With PET-OMat-S+D3(BJ) (machine-learned potential), we obtain for C9H5F3MoO3 (space group P1, #1) (at 2 GPa) a cell volume per atom of 10.8 Å^3/atom. When C9H5F3MoO3 (P1) at ambient pressure is measured, the volume is 12.06 Å³/atom (123 K, diffraction). Calculations on thiourea (CH4N2S) (space group Pnma, #62) (uniaxial strain ∥ [001]: +1.2%) with rVV10 yield a hole effective mass (harmonic mean over directions) of 1.247 m₀, a strain energy E_s of 0.097 meV per atom and a uniaxial tensile stress (negative in compression) of 0.216 GPa. With LDA (VWN), we obtain for VCu3 intermetallic (space group Pmmn, #59) a DOS within ~0.2 eV of E_F of 0.553 states/eV per atom. With SevenNet-0 (machine-learned potential), we obtain for Pd3AgCu2Au2 intermetallic (space group R3m, #160) a formation energy from the elements of -0.04 eV/atom. With HSE06, we obtain for Sr2Zn3Al5 intermetallic (space group P-4m2, #115) (remark: doubtful) a DOS within ~0.2 eV of E_F of 0.302 states/eV per atom. With LDA+SOC, we obtain for NbMoCo6 intermetallic (space group P4/mmm, #123) a DOS within ~0.2 eV of E_F of 1.174 states/eV per atom, a largest local spin magnetic moment μ_spin of 0.865 Bohr magnetons and a highest atom-resolved orbital moment m_L in absolute value of 0.045 Bohr magnetons. Calculations on the niobium molybdenum carbide Nb3MoC4 (space group R-3m, #166) with PET-MAD-S 1.6 (machine-learned potential) (remark: without LO-TO splitting) yield a highest phonon wavenumber at q = 0 (without LO–TO splitting) of 572 cm-1. Calculations on ordered K2Na0.5Li0.5BP2 (space group Cm, #8) (at 1 GPa) with r2SCAN yield a d_max from B to its first coordination shell of 1.765 Å and a change in cell volume of -3.896 %. With r2SCAN, we obtain for Cu3O2 (space group R-3m) a c13 of 35.14 GPa, a c33 of 75.54 GPa, a c44 of 10.11 GPa, a largest local spin magnetic moment μ_spin of 0.248 Bohr magnetons, a Voigt-Reuss-Hill Poisson ratio ν_VRH of 0.401 and a polycrystalline P-wave velocity of 3.507 km s⁻¹. Calculations on the silver manganese tin sulfide Ag2MnSnS4 (space group I-4, #82) with optB88-vdW yield a largest local spin magnetic moment μ_spin of 4.111 Bohr magnetons. Calculations on NbCo6Ti5 intermetallic (space group Cmmm, #65) with PBEsol yield a DOS within ~0.4 eV of E_F of 1.165 states/eV per atom, an electron spin polarization in an energy window around E_F of 10.30 %, a modulus of rigidity (Hill average) of 46.40 GPa, a Young's modulus E in the Hill approximation of 128.3 GPa, a largest local spin magnetic moment μ_spin of 0.879 Bohr magnetons and a Voigt-Reuss-Hill Poisson ratio ν_VRH of 0.382. Calculations on LaFeIrAsP (space group C222, #21) with PET-OMat-S (machine-learned potential) yield a formation energy from the elements of -0.81 eV/atom. With PBEsol, we obtain for TiRh4In3 intermetallic (space group I4/mmm, #139) a formation energy from the elements of -0.57 eV/atom. With vdW-DF-C09, we obtain for MoCu3Co2 intermetallic (space group P-6m2, #187) (fixed MoRu3Co2 cell) a magnetic moment per atom of 0.58 μB per atom. Calculations on MgSn2Se3 (space group C2/m) (Imm2 order) with MACE-MPA-0 (machine-learned potential) yield a ΔE vs. Immm order of 0.000 meV per atom. Calculations on TiAgAl3 (space group P3m1) (at 20 GPa) with PBEsol yield a cell volume per atom of 15.3 Å^3/atom.